Computed values

Ba1 O6 Pb1 Zr2 (Fm-3m) by mBJ -> calculated band gap 4.20 eV
Cl1 Sb1 Sn1 (P3m1) by HSE -> calculated band gap 0.00 eV
Hf1 S2 Te2 W1 (P-6m2), -3% biaxial strain in the (0001) plane, other dimensions held by vdW-DF-C09 -> calculated band gap 0.00 eV
wurtzite SiGe (P63mc), -1.5% uniaxial strain along [11-20] by PW91 -> calculated band gap 0.34 eV; vs expt.: Si0.5Ge0.5 (alloy, amorphous): optical gap 1.45 eV (film, hydrogenated a-Si,Ge:H, about 50 at.% Ge, glow discharge, Tauc plot)
zincblende cadmium(II) sulfide (F-43m), -3% biaxial strain in the (111) plane by GGA-PBE -> calculated band gap 0.96 eV; vs expt.: unstrained CdS (zincblende, F-43m): band gap 2.4 eV (300 K, direct)
Cd1 O4 Zn3 (P3m1), +4.5% uniaxial strain along [0001], other dimensions held by GGA-PBEsol (remark: doubtful: the gap is so narrow that the bands may be crossed or inverted) -> calculated band gap 0.05 eV; vs expt.: Cd1 O4 Zn3 (alloy, P63mc): band gap 2.46 eV (film, near-band-edge luminescence)
Ag2 Co7 Sn3 (P3m1) by WC -> calculated band gap 0.00 eV
cubic perovskite lithium metatantalate by HSE06@PBE -> calculated band gap 4.08 eV; vs expt.: LiTaO3 (R3c): band gap 4.5 eV (UV absorption edge)